CoSn [P63/mmc, No. 194]; HSE06; theoretical band gap: 0.00 eV [measured: CoSn (P6/mmm): band gap = 0 eV (metallic, no gap)]
Cu2GeSSe2 [Cm, No. 8]; LDA; theoretical band gap: 0.00 eV
La2Cu2GeSn [P-6m2, No. 187]; r2SCAN; theoretical band gap: 0.00 eV
KBaBi(11-20) surface [P63/mmc, No. 194], 12.1 Å film; GW (G0W0 from r²SCAN); theoretical band gap: 0.62 eV
TlCuTiTe3 [P21/m, No. 11]; r2SCAN; theoretical band gap: 0.17 eV
CdZn3O4(1 0 0) surface [I-42m, No. 121], 11.7 Å film; r2SCAN; theoretical band gap: 0.49 eV [measured: CdZn3O4 (alloy, P63mc): band gap = 2.46 eV (film, near-band-edge luminescence)]
Co4SiGe3 [Cm, No. 8]; r2SCAN; theoretical band gap: 0.00 eV
BaAg2InSe4(1 0 0) surface [I-42m, No. 121], 3.6 Å film; HSE06; theoretical band gap: 0.00 eV
Na2SnI4 [Cmmm, No. 65]; HSE06; theoretical band gap: 3.03 eV
KInTe2(1 0 0) surface [I4/mcm, No. 140], 12.8 Å film; PBEsol; theoretical band gap: 1.34 eV
MgZn3O4 [Cmcm, No. 63]; LDA; theoretical band gap: 1.31 eV [measured: Mg0.25Zn0.75O (alloy, wurtzite, P63mc): band gap = 3.8 eV (film, 300 K, optical absorption)]
Y2ScInN4 [Pmm2]; HSE06; theoretical band gap: 1.58 eV